When NaSc₄Se₅ (R3m) is calculated with r2SCAN+rVV10, the ΔEf is -1.83 eV per atom. When calcite-type BGaO₃ is calculated with HSE06, the electronic contribution to the dielectric constant is 3.35, the lowest optical phonon frequency at Γ is 220 cm-1 and the frequency of the highest optical mode at the Γ point (LO–TO splitting included) is 1444 cm-1. When Cl₆I₂Sn (Cm) is calculated with HSE06, the computed band gap Eg is 2.84 eV. When IrPY (P2₁3) is calculated with r2SCAN, the plasmonic figure of merit −ε′/ε″ at 633 nm is 0.00, the reflectance (633 nm) is 49 %, the visible light transmittance of a film 10 nm thick is 21 % and the reflectance difference between polarizations at 633 nm is 0 points. We ran PBEsol on K₂Li₅Sb₂ (P-3m1) and found that its ΔEf is -0.51 eV per atom. We ran r2SCAN, without spin-orbit coupling on LiNZn (F-43m) and found that its average electron effective mass is 0.16 m₀. When AgS₂Sb (Fdd2) is calculated with HSE06, the computed Eg^dir is 1.13 eV. In experiments on AgS2Sb (miargyrite, monoclinic, Cc), the band gap is 1.72 eV (powder, diffuse reflectance spectroscopy). When Ba₂Ge₃Te (P2₁/m) is calculated with r2SCAN+rVV10, the ΔEf is -0.79 eV per atom.